HSE06@PBE run on Cd3STe2 (Cm), -1.2% biaxial strain in the (001) plane finished: calculated min. direct gap = 0.929 eV
DFT-PBE run on rubidium aluminate (Fd3̄m), under biaxial strain of +1.6% in the (111) plane finished: conduction-band effective mass = 0.39 m0
optB88-vdW run on W2Ta2Ge3Si5 (Pm) finished: average volume per atom = 15 Å3/atom
MACE-MPA-0 (machine-learned potential) run on BiIn₂GaO₆ (bismuth indium gallium oxide) (R3) finished: c44 = 49.08 GPa, ν (Hill average) = 0.326, v_L (polycrystal) = 5.093 km s⁻¹, S-wave velocity of the polycrystalline material = 2.587 km s⁻¹, Debye temperature from elastic wave velocities = 366.7 K
PET-OMAD-S (machine-learned potential) run on ordered Ga₀.₅Al₀.₅P (R3m), (0001) biaxial strain, ε_∥ = +3.6%, ε_⊥ = 0 finished: strain energy = 30.25 meV atom⁻¹, average of the two in-plane principal stresses (tension taken as positive) = 6.145 GPa
AM05 run on zirconium diselenide (P4₂/nmc) finished: calculated min. direct gap = 0.494 eV [measured: ZrSe2 (P-3m1): smallest direct gap = 1.61 eV]
DFT-PBE run on B20 MnSi (P213), +0.5% biaxial strain in the (001) plane finished: average DOS within approximately ±0.2 eV of the Fermi level = 0.614 states/eV per atom, spin polarization near the Fermi level = -49.81 %, largest local spin magnetic moment μ_spin = 1.019 Bohr magnetons [measured: unstrained MnSi (B20, P213): ordered moment = 0.4 μB (for Mn, approximate, helical ordered state)]
DFT-PBEsol run on ZrSSe, 2D sheet, fixed PtSSe cell finished: average distance from each atom to its closest neighbor = 2.576 Å, vertical height h between the lowest and highest atoms = 3.094 Å, ⟨d⟩ from the Zr site to its 6 NNs = 2.599 Å
rev-vdW-DF2 run on WCrO6 (P21/m) finished: average volume per atom = 12 Å3/atom
DFT-PBEsol run on cadmium tetraphosphide (P4₁2₁2) finished: average volume per atom = 20 Å3/atom [measured: CdP4 (P21/c): volume = 20.67 Å³/atom (diffraction)]
GFN1-xTB (tight binding) run on SnSi₂Ge₃ (P3m1), uniaxial strain ε = +0.8% along [11̄00] finished: strain energy = 0.400 meV atom⁻¹, σ (uniaxial, tension positive) = 0.665 GPa
MS2 run on sapphire (aluminum oxide) finished: conduction-band effective mass = 0.38 m0
WC run on RbNiCl3 (P63/mmc) finished: largest local spin magnetic moment μ_spin = 1.445 Bohr magnetons [measured: ordered moment = 1.6 μB (for Ni, extrapolated to 0 K)]
DFT-r2SCAN run on alpha-cadmium sulphate (Pmn2₁) finished: lowest zone-centre optic mode frequency (negative when imaginary) = 63.87 1/cm
DFT-r2SCAN run on Mg3HgS2Se2 (Cm) finished: ΔH_f = -1.2 eV/atom
PET-OMAD-S (machine-learned potential) run on Pb₃C₂Ge (P3m1) finished: c44 = 13.60 GPa
DFT-PBEsol run on ordered Ge₀.₁₂₅Si₀.₈₇₅C (P3m1) finished: conduction-band effective mass = 0.34 m0
DFT (LDA) run on MoReTe₄ (molybdenum rhenium telluride), 2D sheet, uniaxial Δa/a_0 = +1.6%, with a the shortest lattice vector finished: electron work function = 4.7 eV
DFT-r2SCAN run on Mo-Ir compound MoIr (R3̄m), under biaxial strain of +4.5% in the (0001) plane finished: average volume per atom = 16 Å3/atom [measured: unstrained MoIr (Pmma): volume = 14.64 Å³/atom (diffraction)]
AM05 run on ordered W₀.₃₇₅Mo₀.₆₂₅N (Pm) (remark: doubtful: it includes the strain energy of another functional's geometry) finished: ΔH_f = -0.6 eV/atom
MACE-MPA-0 (machine-learned potential) run on MgZnO2 (P3m1), +1.6% biaxial strain in the (0001) plane finished: strain energy = 3.950 meV atom⁻¹, average of the two in-plane principal stresses (tension taken as positive) = 3.063 GPa
CHGNet 0.3.0 (machine-learned potential) run on K₅AuAs₂ (potassium gold arsenide) (P6₃/mmc), under biaxial strain of +0.8% in the (101̄0) plane finished: strain energy = 0.296 meV atom⁻¹, average of the two in-plane principal stresses (tension taken as positive) = 0.174 GPa
DFT (LDA) run on GeSi₂O₆ (C2), uniaxial strain ε = +0.8% along [100] finished: conduction-band effective mass = 0.59 m0
MS2 run on KTaS₃ (potassium tantalum sulfide) (R3m), at a pressure of 2 GPa finished: average volume per atom = 23 Å3/atom